First-principles data

| formula | symmetry | theory | average volume per atom [Å³ per atom] | measured |
|---|---|---|---|---|
| Mg₂GeO₄ | R3̄, rhombohedral | DFT-PBEsol | 13.4 | Mg2GeO4 (Fd-3m): volume 10.01 Å³/atom (diffraction) |